Q: What does SevenNet-l3i5 (machine-learned potential) give for ordered Sn0.5Ge0.5 (space group P63mc)?
A: The atomic volume is 29.1 Å³ per atom.

Measurements on WTe2 (1T' monolayer, Pmn21) find a band gap of 0.06 eV (monolayer, film, ARPES).
Task: estimate the rev-vdW-DF2 result for 2H-WTe2 (space group P63/mmc).
Answer: theoretical bandgap 0.78 eV

In the lab, InN (P63mc) shows a bulk modulus of 125 GPa (wurtzite, X-ray diffraction).
Task: estimate the PET-MAD-S 1.6 (machine-learned potential) result for InN.
Answer: K0 139 GPa

Task: estimate the GGA-PBE result for gamma-TiH (space group P42/mmc) (+3% biaxial strain parallel to (001)).
Answer: softest optical mode frequency at q = 0 (negative if unstable) 188.4 cm^-1

Q: What does r²SCAN give for TaW2MoS8 (space group Pmm2) (remark: doubtful: it includes the strain energy of another functional's geometry)?
A: The E_form is -0.99 eV/atom.

Q: What does GGA-PBEsol give for L12 PdNi3 (space group Pm-3m)?
A: The Debye temperature derived from elastic moduli is 452.1 K.

Task: estimate the MACE-MPA-0 (machine-learned potential) result for MgZn3Se2Te2 (space group Pm).
Answer: E_form -0.69 eV/atom

Q: What does PBE+D3(BJ) give for Cd3SSeTe (space group Imm2) (remark: doubtful: it includes the strain energy of another functional's geometry)?
A: The E_form is -0.51 eV/atom.

Q: What does GGA-PBEsol give for Cd2SnGeO6 (space group R3)?
A: The atomic volume is 11.4 Å³ per atom.

Q: What does PBE+D3(BJ) give for HfSSe (space group C2/m)?
A: The atomic volume is 23.1 Å³ per atom.

In the lab, Ti0.5Zr0.5O2 (orthorhombic, Pbcn) at ambient pressure shows a density of 5.15 g/cm³ (theoretical density from unit cell).
Task: estimate the r²SCAN result for ordered Ti0.5Zr0.5O2 (space group R-3m) (at p = 10 GPa).
Answer: cell parameter a 3.491 angstrom, c-axis lattice parameter 33.37 angstrom, theoretical density 5.747 g/cm3, mean nearest-neighbour distance 2.058 angstrom, shortest O nearest-neighbour distance 1.952 angstrom and longest O–neighbour distance in the first coordination sphere 2.521 angstrom

Task: estimate the GGA-PBEsol result for RbAu4Cd6 (space group P-6m2).
Answer: mean density of states in a window of roughly ±0.4 eV centred on EF 0.357 states/eV per atom

Q: What does GGA-PBE give for LaSbRu2O6 (space group R3)?
A: The atomic volume is 12.4 Å³ per atom.

Task: estimate the PBE+D3(BJ) result for BiSb3Se6 (space group R3m).
Answer: atomic volume 26.7 Å³ per atom

Q: What does EAM (force field) give for Fe2Pt3Co3 (space group P4mm)?
A: The atomic volume is 12.4 Å³ per atom.

Task: estimate the GGA-PBEsol result for La4Mn3CoSi4 (space group Pmm2).
Answer: theoretical density 6.334 g/cm3, mean nearest-neighbour distance 2.566 angstrom, cell parameter a 4.046 angstrom, lattice parameter b 8.101 angstrom, c-axis lattice parameter 7.133 angstrom and average of the 4 shortest interatomic distances from the Co site 2.321 angstrom